First-principles data

crystal	symmetry	method	cell volume per atom [Å^3/atom]	experimental value
KGdCuO3	C2/m	r2SCAN+U	14.4	-
CuAl	Cm	DFT-r2SCAN	13.1	CuAl (C2/m): volume = 14.03 Å³/atom (diffraction)
Y8C3As2	C2/m	DFT-r2SCAN	24.2	-
C3H4N4	P2_1/c	r2SCAN+rVV10	9.1	volume = 9.98 Å³/atom (295 K, diffraction)
KAt	Fm-3m	r2SCAN+rVV10	46.3	-
MgPtBi	F-43m	DFT-r2SCAN	22.5	-
Mn2I3Cl	C2/m	r2SCAN+U+rVV10	32.4	-
HfTa2Mo3	P4/mmm	DFT-r2SCAN	17.1	-
K3Pa2UN6	C2/m	DFT-r2SCAN	17.7	-
Nb2GaAl	P2_1/m	DFT-r2SCAN	16.6	-
La4YMg	P4/mmm	DFT-r2SCAN	35.3	-
Y3AuAl3Sn2	P-62m	DFT-r2SCAN	22.4	-